Computed values

- C14H18Br2N2Pd (P-1), pressurized to 6 GPa: optB88-vdW (remark: doubtful) average electron effective mass 2.78 m_0
- Mo1 Nb1 Se6 W1 (Cm): optPBE-vdW electronic DOS in a window of about ±0.2 eV centered on the Fermi energy 0.425 states/eV per atom
- TiFe2Ge (Fm-3m), on the lattice of HfFe2Ge: SevenNet-0 (machine-learned potential) longitudinal sound speed in the polycrystalline material 4.122 km s⁻¹, speed of sound (shear waves, polycrystal) 1.734 km s⁻¹, θD from the mean sound velocity 245.2 K
- Al1 Co2 Sc2 (Immm): r2SCAN volume per atom 16 Å3/atom
- Br1 Cl5 Cs2 Sn1 (I4mm), at the lattice parameters of Cs2GeCl5Br: r2SCAN arithmetic mean of the Voigt and Reuss shear moduli 8.07 GPa, Young's modulus (Voigt–Reuss–Hill average) 20.67 GPa, C11 27.10 GPa, C12 7.64 GPa, C13 12.28 GPa
- Cr1 P1 Ru1 (Pnma), pressurized to 5 GPa: HSE06 magnetic moment per atom 0.0 μB per atom
- Hf2SnO (Fdd2), at 4 GPa: PBEsol electronic DOS in a window of about ±0.2 eV centered on the Fermi energy 0.272 states/eV per atom
- CaMg2Hf9C3 (P-3m1): MACE-MPA-0 (machine-learned potential) C44 63.97 GPa, Poisson's ratio (Voigt–Reuss–Hill average) 0.291, longitudinal sound speed in the polycrystalline material 4.629 km s⁻¹, speed of sound (shear waves, polycrystal) 2.515 km s⁻¹, θD from the mean sound velocity 313.2 K
- In (R-3m): r2SCAN electronic DOS in a window of about ±0.4 eV centered on the Fermi energy 0.381 states/eV per atom
- Eu4 O1 Sb2 (I4/mmm), (001) in-plane biaxial strain of +1.6%: PBEsol (remark: doubtful: the average over energy may be far from the value at the Fermi level itself, and can even change the other way) electronic DOS in a window of about ±0.2 eV centered on the Fermi energy 1.084 states/eV per atom
- Al1 Cu1 Ir1 (Imma): r2SCAN (remark: doubtful: it includes the strain energy of another functional's geometry) formation energy from the elements -0.2 eV per atom
- Fe1 Ir4 La2 Sn3 (P-4m2): PBEsol (remark: without LO-TO splitting) maximum zone-center phonon frequency (no LO-TO splitting) 230 cm-1
- Hf2STe3 (C2/m): TM electronic DOS in a window of about ±0.4 eV centered on the Fermi energy 0.215 states/eV per atom
- Au1 Ru1 Ti4 (P4/mmm): PET-OMat-S (machine-learned potential) softest optical mode frequency at q = 0 (negative if unstable) 71.71 cm-1
- Ni2 Pd1 (C2/m): LDA electronic DOS in a window of about ±0.2 eV centered on the Fermi energy 1.679 states/eV per atom, degree of spin polarisation around EF -80.56 %, maximum spin magnetic moment on a single atom 0.728 μB
- Gd1 Mg2 Pd1 (I4/mmm): HSE06 formation energy from the elements -0.3 eV per atom
- C10H6N2O4 (P-1), pressurized to 3 GPa: HSE06+D3(BJ) volume per atom 9 Å3/atom [experiment: C10H6N2O4 (P-1) at ambient pressure: volume 10.78 Å³/atom (diffraction)]
- Ag3 N1 O3 Se1 (R3c): M06-SX calculated Eg (direct) 2.360 eV
- Ni3 W1 (Pmmn): HSE06 θD from the mean sound velocity 427.5 K
- C6 Co1 Cs2 N6 Na1 (Fm-3m), (001) in-plane biaxial strain of +1.2%: HSE06 (remark: doubtful) hole effective mass mh* harmonically averaged over directions 4.776 m_0
- Co1 Fe2 Ge8 Ni1 (Immm): HSE06 electronic DOS in a window of about ±0.4 eV centered on the Fermi energy 0.204 states/eV per atom, degree of spin polarisation around EF 14.03 %, maximum spin magnetic moment on a single atom 1.441 μB
- Li1 N1 O3 (R-3c), [1-100] axis strained uniaxially by +0.5%: HSE06@PBE calculated band gap Eg 5.2 eV
- Co2 Fe1 Pd3 (Pmm2): EAM (force field) arithmetic mean of the Voigt and Reuss shear moduli 55.94 GPa, Young's modulus (Voigt–Reuss–Hill average) 152.6 GPa, Poisson's ratio (Voigt–Reuss–Hill average) 0.364, longitudinal sound speed in the polycrystalline material 5.036 km s⁻¹, speed of sound (shear waves, polycrystal) 2.327 km s⁻¹, θD from the mean sound velocity 330.2 K
- Al2SSeTe (P1), P1 order with 62% unlike pairs: r2SCAN formation energy from the elements -0.9 eV per atom
- Rh4Ru5 (I4/mmm): PET-OMat-S (machine-learned potential) bulk modulus 273 GPa
- Cs4 O4 Ti1 (C2/m): r2SCAN calculated density 4.811 g cm⁻³, mean nearest-neighbour (NN) spacing 2.352 Å, unit-cell edge length a 10.40 Å, cell length b 6.799 Å, c lattice constant 6.590 Å, β (conventional cell) 107.6 degrees
- MnCu4Sn (R3m): PBEsol formation energy from the elements 0.1 eV per atom
- Sr6TaO8 (Fm-3m): PBEsol volume per atom 17 Å3/atom
- rock-salt KBr, [111] axis strained uniaxially by +1.5%: PBEsol calculated Eg (direct) 4.299 eV [experiment: unstrained KBr (Fm-3m): band gap 7.5 eV]
- Cs3 F1 O4 (I4/mmm), at the lattice parameters of Rb3O4F: r2SCAN electronic DOS in a window of about ±0.2 eV centered on the Fermi energy 1.107 states/eV per atom
- Br1 Cs2 I5 K4 (Amm2): HISS+SOC calculated Eg (direct) 4.835 eV, hole effective mass mh* harmonically averaged over directions 1.016 m_0
- Al3 Ni1 Pt1 Rh1 (P4mm): r2SCAN volume per atom 13 Å3/atom